Al3InSb3As (space group P3m1, no. 156), -1% biaxial strain in the (11-20) plane by r²SCAN (remark: doubtful: the gap is so narrow that the bands may be crossed or inverted) → computed minimum direct energy gap 0.081 eV
Al4Ga4TeSe7 (space group P3m1, no. 156), +0.75% biaxial strain in the (0001) plane by HSE06+D3(BJ) → computed minimum direct energy gap 1.832 eV
C3H7NO2 (space group P-1, no. 2) by MGGAC → computed minimum direct energy gap 6.940 eV
Ag2SiSe3 (space group Cmc21) by EV93 → computed minimum direct energy gap 1.278 eV
AgLaSeTe (space group R-3m, no. 166) by r2SCAN0 → computed minimum direct energy gap 3.122 eV
C18H12N2S2 (space group P-1) by rVV10 → computed minimum direct energy gap 0.731 eV
Rb4HfTe4 (space group I-42m) by HSE06 → computed minimum direct energy gap 2.927 eV
carbon dioxide (CO2) (space group Cmce, no. 64), at 0.5 GPa by HSE06 → computed minimum direct energy gap 9.153 eV, hole effective mass (harmonic mean over directions) 2.435 m0
In3Al2PSb4 (space group C2), -3% biaxial strain in the (001) plane by HSE06 → computed minimum direct energy gap 1.319 eV, hole effective mass (harmonic mean over directions) 0.180 m0, elastic strain energy 17.08 meV per atom, ⟨σ_∥⟩ (tension positive) -3.033 GPa
Sn2Fe3Nb2 (space group R3m, no. 160) by HSE06 → computed minimum direct energy gap 1.444 eV
C12H18Cd2Cl4N6Se2 (space group P-1, no. 2) by B1WC → computed minimum direct energy gap 3.780 eV
HgGeO3 (space group R-3c, no. 167) by MN12-SX → computed minimum direct energy gap 1.511 eV, hole effective mass (harmonic mean over directions) 2.114 m0
C5H9NO3S (space group P1, no. 1), at 1.5 GPa by PBEsol+D3(BJ) → computed minimum direct energy gap 4.066 eV
C3I3As3 (space group R-3c, no. 167), at 3 GPa by DD-r2SCANH → computed minimum direct energy gap 1.795 eV
ZnCs2ClI3 (space group Immm, no. 71) by r²SCAN → computed minimum direct energy gap 2.363 eV
C8H26In2N4 (space group P-1, no. 2) by LDA → computed minimum direct energy gap 2.639 eV
tin carbide (SnC) (space group P63/mmc, no. 194) by HSEsol → computed minimum direct energy gap 0.686 eV
Ta4Ir5P5 (space group I-4), at 4 GPa by vdW-DF2 → computed minimum direct energy gap 1.068 eV
BiScCa2O6 (space group Fm-3m, no. 225) by TM → computed minimum direct energy gap 2.555 eV
CdPb3SSe3 (space group P4mm, no. 99), +1% biaxial strain in the (001) plane, other dimensions held by r²SCAN → computed minimum direct energy gap 0.644 eV
MgPbSn4Se6 (space group C2/m, no. 12) by HSE06 → computed minimum direct energy gap 0.752 eV, median energy of optical transitions 2.669 eV
Sr4GeSeCl2 (space group P2/m, no. 10) by HSE06 → computed minimum direct energy gap 0.462 eV, median energy of optical transitions 3.272 eV
AlScAg2STe3 (space group P1, no. 1), on the lattice of Ag2AlGaSTe3 by GGA-PBEsol → computed minimum direct energy gap 1.504 eV
SnAsS3 (space group C2/m, no. 12) by LDA → computed minimum direct energy gap 1.213 eV
ZrHfPb2O6 (space group Fm-3m, no. 225) by HSE06 → computed minimum direct energy gap 3.489 eV, hole effective mass (harmonic mean over directions) 0.475 m0
selenium hexafluoride (SeF6) (space group Im-3m, no. 229), at 6 GPa by rev-vdW-DF2 → computed minimum direct energy gap 3.599 eV
GaInAg4B2S8 (space group C2, no. 5) by HSE03 → computed minimum direct energy gap 2.425 eV
α-quartz silica by GGA-PBEsol → computed minimum direct energy gap 6.013 eV; vs measured: SiO2 (P42/mnm): optical gap 8.75 eV (single crystal, 290 K, optical absorption threshold)
CuAlBr4 (space group I-4), on the lattice of CuGaBr4 by B1WC → computed minimum direct energy gap 4.040 eV; vs measured: unstrained CuAlBr4 (P-42c): optical gap 4.39 eV (powder, diffuse reflectance onset)
CuAg4Cl5 (space group R3m, no. 160), +2.4% biaxial strain in the (0001) plane, other dimensions held by HSE06 → computed minimum direct energy gap 2.082 eV, elastic strain energy 4.874 meV per atom, ⟨σ_∥⟩ (tension positive) 1.312 GPa
C6H6FNO (space group P21) by HISS+SOC → computed minimum direct energy gap 5.381 eV
C2H5SbO2 (space group P1, no. 1), at 4 GPa by DSH → computed minimum direct energy gap 5.967 eV